Calculated properties

When Sr2Co2Ge2N (C2/m) is calculated with r²SCAN, the mass density is 5.72 g/cm³, the E_hull (compound itself excluded from the hull) is 18 meV/atom, the energy of cohesion is 4.17 eV atom⁻¹ and the density of states at the Fermi level is 0.50 per eV per atom.
When Fe13Tc3 (Amm2) is calculated with r²SCAN, the mass density is 8.69 g/cm³, the E_hull (compound itself excluded from the hull) is 58 meV/atom, the energy of cohesion is 4.91 eV atom⁻¹ and the density of states at the Fermi level is 0.63 per eV per atom.
When Zr2Be2Tl (Cmmm) is calculated with r²SCAN, the mass density is 7.89 g/cm³, the E_hull (compound itself excluded from the hull) is -37 meV/atom, the energy of cohesion is 4.48 eV atom⁻¹ and the density of states at the Fermi level is 0.47 per eV per atom.
We ran r²SCAN on Al3Os2 (I4/mmm) and found that its volume per atom is 13.7 Å^3/atom.
When O4Sn2Ti (P4_2/mbc) is calculated with HSEsol, the computed E_g^dir is 1.93 eV, the computed band gap with SOC is 1.88 eV, the mass density is 5.55 g/cm³ and the E_hull (compound itself excluded from the hull) is 45 meV/atom. Experiment gives it a band gap of 1.5 eV (powder, surface photovoltage spectroscopy).
We ran r²SCAN on BaBiFMn (P4/nmm) and found that its G-modulus is 24 GPa and its elastic modulus (E) is 61 GPa.
We ran r²SCAN on Ga8NiSc2 (P4/mmm) and found that its net spin moment is 0.00 Bohr magnetons per atom.
When monoclinic HfO2 (P21/c) is calculated with r²SCAN, the r2SCAN phonon thermal conductivity in the a direction at room temperature from Boltzmann transport theory is 12.29 W m-1 K-1, the κ_L along b at room temperature (r2SCAN, phonon BTE) is 13.86 W m-1 K-1, the lattice thermal conductivity along the c axis at room temperature (BTE, r2SCAN) is 10.58 W m-1 K-1, the r2SCAN BTE mean free path Λ_50 at 50% thermal conductivity accumulation at room temperature is 38.1 nm, the average lattice thermal conductivity κ_L at room temperature without isotope scattering (Boltzmann transport equation, r2SCAN) is 12.40 W m-1 K-1 and the four-phonon scattering fraction for heat-carrying modes at room temperature from the Boltzmann transport equation with r2SCAN is 3.5 %. Experimentally, HfO2 (P21/c) has a thermal conductivity of 1.67 W/(m K) (monoclinic, 311 K).
When Li7O16W5 (P1) is calculated with r²SCAN+U, the volume per atom is 10.5 Å^3/atom.
When cadmium polonide (F-43m) is calculated with HSE06 (remark: without spin-orbit coupling), the computed bandgap energy is 0.18 eV.
We ran r²SCAN+rVV10 on silicon dicarbodiimide (Pn-3m) and found that its net spin moment is 0.00 Bohr magnetons per atom.
We ran r²SCAN on the (010) face of AlNOZn (Pca2_1) and found that its valence band maximum below the vacuum level is 5.78 eV.
We ran r²SCAN on CuLaNi4 (P-6m2) and found that its largest atom-resolved magnetic moment is 0.34 μB, its magnetization is 0.14 T, its abs(P(E_F)) is 55 % and its magnetic energy difference ΔE = E_other − E_FM (lowest-energy other order) is 13 meV per magnetic atom.
We ran r²SCAN on Al2Ge2O7 (C2/c) and found that its computed E_g^dir is 4.43 eV.
When Ge2SSe (P2_1/m) is calculated with r²SCAN+rVV10, the volume per atom is 22.3 Å^3/atom.
We ran r²SCAN+U on CaO7V3 (Pnma) (remark: the magnetic order is undecided) and found that its largest atom-resolved magnetic moment is 0.71 μB, its magnetization is 0.00 T and its magnetic energy difference ΔE = E_other − E_FM (lowest-energy other order) is -1 meV per magnetic atom.
We ran r²SCAN on spinel CoFe2O4 (Fd-3m) and found that its incompressibility is 177 GPa. Experiment gives CoFe2O4 (Fd-3m) a bulk modulus of 179.4 GPa (inverse spinel, 298 K, reciprocal of measured compressibility).
We ran r²SCAN on the (001) face of As2CuGa3Te2 (P-4m2) and found that its valence band maximum below the vacuum level is 5.36 eV.
We ran r²SCAN on HfNb6Ta5 (Immm) and found that its volume per atom is 18.3 Å^3/atom.
We ran r²SCAN on the (11-21) face of Al9BaFe2 (P6/mmm) and found that its workfunction is 3.93 eV.
We ran r²SCAN on GeZr2 (I4/mcm) and found that its net spin moment is 0.00 Bohr magnetons per atom.
We ran DD-RSH-CAM with spin-orbit coupling on Cd2CuGaTe4 (I-4) and found that its computed excess of the smallest direct bandgap over the fundamental bandgap at the DD-RSH-CAM level is 0.00 eV.
We ran HSE06 with spin-orbit coupling on strontium azide (Fddd) and found that its minimum direct gap minus fundamental gap from HSE06 with spin-orbit coupling is 0.08 eV and its HSE06 band gap reduction due to spin-orbit coupling is 0.00 eV.
We ran r²SCAN+U on B4NbNi11O20 (Pm) and found that its G-modulus is 72 GPa and its elastic modulus (E) is 190 GPa.
When LaPd3S4 (Pm-3n) is calculated with r²SCAN with the coupling to phonons, the r2SCAN Sommerfeld coefficient is 15.33 mJ/(mol K²).
When Bi8CoPt3 (P2/m) is calculated with r²SCAN, the electron-phonon resistivity at 300 K is 19.8 μΩ-cm.
When GeHg2Se4 (I-4) is calculated with r²SCAN with spin-orbit coupling, the r²SCAN linear spin-splitting constant α_CBM is 0.06 eV Å, the Rashba contribution to the spin texture at the conduction band edge (r2SCAN) is 0.00 %, the single-axis share of the spin texture at the conduction band minimum in r²SCAN is 50 %, the r²SCAN-calculated overall uniaxial share of spin polarisation at the conduction band edge is 50 % and the valence-band-edge valley splitting calculated with r²SCAN is 0.000 meV.
When the (112) face of Cu2InSr2 (Immm) is calculated with r²SCAN, the surface energy γ is 0.67 J/m^2.
We ran r²SCAN+rVV10, with independent particles on GaMg2Sn (Amm2) and found that its film k at 193 nm is 2.03 and its n_film(193 nm) is 0.40.
We ran r²SCAN on CaGeHfO5 (C2/c) and found that its volume per atom is 13.3 Å^3/atom.
When the (010) face of As2CaNiO7 (P-1) is calculated with r²SCAN+U, the surface energy γ is 0.36 J/m^2.
When P7Ru12Sc2 (P-6) is calculated with r²SCAN, the clean-limit coherence length (r2SCAN) is 193 nm, the clean-limit London penetration depth (r2SCAN) is 116 nm, the r2SCAN product λ⟨ω²⟩ of EPC constant and mean square phonon frequency is 366 meV² and the logarithmically averaged phonon energy ħω_log is 22.8 meV.